Calculated properties

According to MACE-MPA-0 (machine-learned potential), Al4In2Sb3As3 (space group Cm) has a G_VRH of 24.27 GPa, a VRH Young's modulus of 63.33 GPa, a VRH Poisson's ratio of 0.304, an empirically predicted hardness HV of 3.665 GPa, an isotropic aggregate VP of 4.357 km s⁻¹ and a vt (polycrystal) of 2.310 km s⁻¹. According to HSE06@PBE, Hg6Si2O7 (space group C2/m) (ε_[100] = -1.6%, uniaxial) has a computed minimum direct energy gap of 2.649 eV. At the r2SCAN level, LaYAl2O6 (space group I-42m) (-1.5% uniaxial strain along [001]) shows a me* of 0.63 mₑ. According to vdW-DF2, Cd3Pd (space group Pm-3m) (ε_[001] = -3%, uniaxial) has a V/N of 21.1 Å3/atom. According to PBE, W2MoSi6 (space group C2/m) (+2.4% uniaxial strain along [001]) (remark: doubtful) has a DOS within ~0.2 eV of EF of 0.098 states/eV per atom. According to r2SCAN+D3(BJ)-ATM, an ultrathin sheet of boron nitride (BN) (remark: without LO-TO splitting) has an ω_max(Γ) of 1373 cm-1. Experiment gives unstrained Ti (hcp, P63/mmc) a = 2.95, c = 4.69 Å (298 K) and a density of 4.507 g/cm³ (293 K). At the PBE level, hcp titanium (ε_[1-100] = +1%, uniaxial) shows a length of lattice vector a of 2.958 Å, a cell parameter along the c axis of 4.640 Å, a ρ_calc of 4.555 g/cm³, a mean NN distance of 2.870 Å, a minimum first-shell distance around Ti of 2.870 Å and a maximum distance from Ti to its first-shell neighbors of 2.958 Å. At the PBE level, PZT 50/50 (Pb2ZrTiO6) (space group P4mm) shows a computed minimum direct energy gap of 2.917 eV. At the PET-MAD-S 1.6 (machine-learned potential) level, Cu2C (space group Pnnm) (remark: doubtful: it relaxed to a cell whose proportions differ from the given one's by over 8%) shows a G_VRH of 37.25 GPa, a VRH Young's modulus of 104.1 GPa, a VRH Poisson's ratio of 0.397, an isotropic aggregate VP of 5.505 km s⁻¹, a vt (polycrystal) of 2.275 km s⁻¹ and a ΘD (elastic) of 347.8 K. At the PBE level, W2Ge (space group Ibam) shows a DOS within ~0.4 eV of EF of 0.687 states/eV per atom. According to PET-OMat-S (machine-learned potential), LiAg2BN2 (space group I4/mmm) (remark: without LO-TO splitting) has an ω_max(Γ) of 1662 cm-1. At the r2SCAN level, V2Fe2MnO8 (space group Cmce) shows a net magnetization of 0.23 μ_B/atom. At the rev-vdW-DF2 level, germanium carbide (GeC) (space group Imm2) shows a V/N of 15.1 Å3/atom. According to PBE, HfZrTi2O8 (space group C222) (+1.5% biaxial strain in the (001) plane) has a length of lattice vector a of 5.620 Å, a unit-cell edge length b of 10.36 Å, a cell parameter along the c axis of 5.441 Å, a ρ_calc of 5.175 g/cm³, a mean NN distance of 2.006 Å and a minimum first-shell distance around Ti of 1.996 Å. When GaCa6N5 (P63/mcm) is measured, a = 6.28, c = 12.2 Å. At the PBE level, GaCa6N5 (space group P6_3/mcm) shows a ρ_calc of 2.982 g/cm³, a mean NN distance of 2.239 Å, a length of lattice vector a of 6.328 Å, a cell parameter along the c axis of 12.21 Å and a ⟨dNN⟩ (Ca site, 3-fold coordination) of 2.423 Å. At the AM05 level, boron subphosphide (B6P) (space group R-3m) (under 6 GPa pressure) shows a lowest optical phonon frequency at Γ (imaginary shown as negative) of 324.7 cm-1. At the PBE level, CdSnS2 (space group P-6m2) shows a computed minimum direct energy gap of 0.457 eV. According to PBE, AlGa7P2As6 (space group R3) has a V/N of 21.4 Å3/atom. According to LDA, B2 FeCo (space group Pm-3m) has a DOS within ~0.2 eV of EF of 0.937 states/eV per atom, a ⟨vF⟩ of 3.093 10⁵ m/s, an electron spin polarization in an energy window around EF of -64.96 %, a G_VRH of 100.5 GPa, a VRH Young's modulus of 266.0 GPa and a C11 of 323.6 GPa. According to PBEsol, IrMn3 (space group P6_3/mmc) has a DOS within ~0.2 eV of EF of 1.099 states/eV per atom. According to LDA, SnSiO4 (space group C2) has a V/N of 16.6 Å3/atom. Measurements on ZnAu (Pm-3m) find a C11 of 147.4 GPa (single crystal, experiment), a C12 of 133.9 GPa (single crystal, experiment) and a C44 of 66.6 GPa (single crystal, 0 K, resonant ultrasound spectroscopy). According to PBE, B2 ZnAu has a DOS within ~0.2 eV of EF of 0.240 states/eV per atom, a G_VRH of 20.36 GPa, a VRH Young's modulus of 57.79 GPa, a C11 of 125.7 GPa, a C12 of 115.8 GPa and a C44 of 46.88 GPa. According to PBE, GaInPAs (space group P3m1) (ε_[0001] = +2.25%, uniaxial) has a lowest optical phonon frequency at Γ (imaginary shown as negative) of 55.56 cm-1. When Al0.5Ga0.5N (alloy, P63mc) is measured, the electronic permittivity is 4.4 (film, in the basal plane, infrared ellipsometry). At the BLYP level, GaAlN2 (space group P3m1) shows an ε∞ (isotropic average) of 4.994, a long-wavelength index of refraction (isotropic average) of 2.235 and a Δn (ne − no) of 0.032. At the r2SCAN level, CaCH2O3Cl (space group C2/m) shows a computed band gap of 3.96 eV. At the r2SCAN level, Ga3AlSb4 (space group P-43m) (remark: doubtful: it includes the strain energy of another functional's geometry) shows a formation energy of -0.25 eV per atom. In experiments on YAlO3 (P63/mmc), the volume is 12.34 Å³/atom (diffraction). At the PBEsol level, YAlO3 (space group Imma) shows a V/N of 10.1 Å3/atom. At the PBE+D3(BJ) level, titanium(IV) sulfide (TiS2) (space group P-3m1) ((0001)-plane biaxial strain: -3%) shows a DOS within ~0.2 eV of EF of 0.230 states/eV per atom, a ⟨vF⟩ of 4.202 10⁵ m/s, a strain energy Es of 19.19 meV/atom and an average in-plane stress (σxx + σyy)/2 (tensile > 0) of -5.611 GPa. According to PBEsol, SnAg2MgS4 (space group I-4) has a formation energy of -0.55 eV per atom. As measured, S (Fddd) has a Young's modulus of 19.5 GPa. As measured, S (orthorhombic, Fddd) has a shear modulus of 5.3 GPa (single crystal, 298 K, isotropic average). According to r2SCAN, sulphur (S) (space group P3_121) (remark: doubtful: it relaxed to a cell whose proportions differ from the given one's by over 8%) has a G_VRH of 6.34 GPa, a VRH Young's modulus of 16.09 GPa, a C11 of 7.64 GPa, a C12 of 2.88 GPa and a C13 of 5.41 GPa. According to LDA, CdSSe4 (space group Pmn2_1) (uniaxial ε_[100] = +1.6%, ε⊥ = 0) has a me* of 0.38 mₑ. In experiments on Ge (phase not stated), the Debye temperature is 367 K (100 K, calorimetric). At the GFN1-xTB (tight binding) level, 2H-germanium (lonsdaleite-type starting structure) shows a ΘD (elastic) of 287.2 K.